rVV10 run on rhombohedral MgCdCl2 (R-3m, No. 166) finished: enthalpy of formation = -1.4 eV atom⁻¹
SevenNet-l3i5 (machine-learned potential) run on tetragonal CdHg2ZnTe4 (I-4, No. 82), -0.8% isotropic strain within the (001) plane finished: average volume per atom = 35 Å³ per atom
r2SCAN run on B1 AlN, +1.5% uniaxial strain parallel to [001] finished: average volume per atom = 8 Å³ per atom [observed: unstrained AlN (P63mc): volume 10.43 Å³/atom (diffraction)]
r2SCAN run on Pd5NiGe4 (Pm), +1.5% uniaxial strain along [100] finished: cell length a = 6.657 Å, cell parameter along the b axis = 3.189 Å, length of lattice vector c = 7.335 Å, volumetric mass density = 9.399 g cm⁻³, mean nearest-neighbour distance = 2.449 Å, shortest Pd–neighbor distance in the first coordination shell = 2.457 Å